Formula & Symmetry & Case & Method & Result & observed \\
\hline
In$_{2}$GaTeSe$_{2}$ & P3m1, #156 & uniaxial [11-20] strain of +1.6% & HISS & calculated direct band gap 0.949 eV & - \\
CdGa$_{2}$Se$_{4}$ & P-42m, #111 & constrained to the CdGa$_{2}$S$_{4}$ lattice & HSE06 hybrid DFT & calculated direct band gap 2.518 eV & unstrained CdGa2Se4 (I-4): smallest direct gap 2.5 eV (direct, photoconductivity) \\
InGaP$_{2}$ & P3m1, #156 & at a pressure of 1.5 GPa & LAK & calculated direct band gap 1.585 eV & Ga0.5In0.5P (alloy, F-43m) at ambient pressure: band gap 1.98 eV \\
AgC$_{2}$N$_{3}$ & Pnma, #62 & uniaxial [001] strain of -3% & HSE06 hybrid DFT & calculated direct band gap 5.214 eV & - \\
delafossite CuGaO$_{2}$ & R-3m, #166 & ε$_{biax}$ = +1% in the (10-10) plane & HSE06 hybrid DFT & calculated direct band gap 3.657 eV; strain energy per atom 2.714 meV/atom; average in-plane normal stress (+ tensile, − compressive) 3.894 GPa & CuGaO2 (Pna21): optical gap 1.47 eV (at an unstated temperature, by diffuse reflectance, on a powder) \\
Ba$_{2}$SeH$_{2}$ & P-3m1, #164 & at a pressure of 4 GPa & WC & calculated direct band gap 2.039 eV & - \\
Li2RaGeSe4 & I-42m & -1.6% biaxial strain in the (001) plane & HSE06 hybrid DFT & calculated direct band gap 2.426 eV; strain energy per atom 2.731 meV/atom; average in-plane normal stress (+ tensile, − compressive) -1.028 GPa & - \\
Na$_{2}$HgSiSe$_{4}$ & I-42m, #121 & - & HSE06 hybrid DFT & calculated direct band gap 2.074 eV & - \\
Cd$_{2}$Zn$_{5}$S$_{5}$Te$_{2}$ & R3m, #160 & - & r2SCANh+SOC & calculated direct band gap 0.818 eV & - \\
LiTlGeF6 & P312 & - & LC-ωPBE & calculated direct band gap 11.72 eV; G$_{H}$ 11.62 GPa; VRH Young's modulus 30.51 GPa; elastic modulus C$_{11}$ 46.86 GPa; elastic modulus C$_{12}$ 20.03 GPa; elastic modulus C$_{13}$ 16.46 GPa & - \\
Rb3KI4 & Cmmm & -3% biaxial strain in the (001) plane, other dimensions held & HSE06 hybrid DFT & calculated direct band gap 4.953 eV & - \\
corundum-type In$_{2}$S$_{3}$ & - & (11-20) in-plane biaxial strain of -3%, no out-of-plane cell relaxation & r2SCAN meta-GGA & calculated direct band gap 1.687 eV & unstrained In2S3 (β, I41/amd): smallest direct gap 2.03 eV (300 K, optical) \\
InS & R3m, #160 & - & HSE06+D3(BJ) & calculated direct band gap 1.703 eV & InS (Pnnm): smallest direct gap 2.45 eV (single crystal, 290 K, electroreflectance) \\
AgCd$_{2}$AlTe$_{4}$ & I-42m, #121 & ε$_{biax}$ = -1.5% in the (001) plane & r2SCAN meta-GGA & calculated direct band gap 1.455 eV & - \\
BeMg$_{3}$S$_{2}$Te$_{2}$ & R3m, #160 & - & HSE06 hybrid DFT & calculated direct band gap 2.375 eV & - \\
K$_{2}$GaH$_{5}$ & P4/mmm, #123 & - & r2SCAN meta-GGA & calculated direct band gap 1.920 eV & - \\
NaLiAu$_{2}$F$_{8}$ & C2/m, #12 & - & evGW@r2SCAN & calculated direct band gap 8.028 eV & - \\
Mg2SO & Cmmm & +1.8% shear strain between [010] and [100] & r2SCAN+D3(BJ)-ATM & calculated direct band gap 2.854 eV & - \\
Na$_{2}$SrGeCl$_{6}$ & R3, #146 & - & HSE06 hybrid DFT & calculated direct band gap 5.108 eV & - \\
Al3BP3As & Pmm2 & -0.5% biaxial strain in the (001) plane & HSE06 hybrid DFT & calculated direct band gap 1.502 eV & - \\
Cd$_{3}$Zn$_{3}$Se$_{2}$Te$_{4}$ & Cm, #8 & - & LDA+U & calculated direct band gap 0.206 eV & - \\
BeZn$_{3}$Te$_{4}$ & P-43m, #215 & - & CAM-B3LYP & calculated direct band gap 5.122 eV & - \\
NaHgBiF6 & P3 & - & evGW@r2SCAN & calculated direct band gap 7.120 eV & - \\
InAl$_{3}$P$_{3}$Sb & P3m1, #156 & constrained to the InAl$_{3}$P$_{3}$As lattice & r2SCAN50 & calculated direct band gap 3.260 eV & - \\
α-AgGaO$_{2}$ & - & shear strain of +6.75% between the [1-100] and [11-20] directions & GW (G₀W₀@PBEsol) & calculated direct band gap 2.992 eV & unstrained AgGaO2 (β, Pna21): band gap 2.1 eV \\
SnAg$_2$BeSe$_4$ & I$\bar{4}$2m & on the lattice of BeAg2SnS4 & HSE06 hybrid DFT & calculated direct band gap 0.946 eV & - \\
LaZrTaO$_{6}$ & P-31c, #163 & - & DFT (PBEsol) & calculated direct band gap 4.288 eV & - \\
Sn$_{3}$ZnO$_{4}$ & Amm2, #38 & ε$_{biax}$ = -2% in the (001) plane & HSE06+D3 & calculated direct band gap 2.782 eV; strain energy per atom 8.668 meV/atom; average in-plane normal stress (+ tensile, − compressive) -3.854 GPa & - \\
α-PbBiVO$_{5}$ & - & uniaxial [001] strain of -1.5% & M06-SX & calculated direct band gap 4.494 eV & - \\
InGaAlBSb$_{4}$ & I-4, #82 & - & PBE0 & calculated direct band gap 1.576 eV & - \\
Sr$_{2}$GaPO$_{6}$ & I4/m, #87 & constrained to the Sr$_{2}$GaSbO$_{6}$ lattice & PBE0 & calculated direct band gap 2.469 eV & - \\
Ba2SrO3 & Cmcm & at 6 GPa & DFT (PBEsol) & calculated direct band gap 2.604 eV & - \\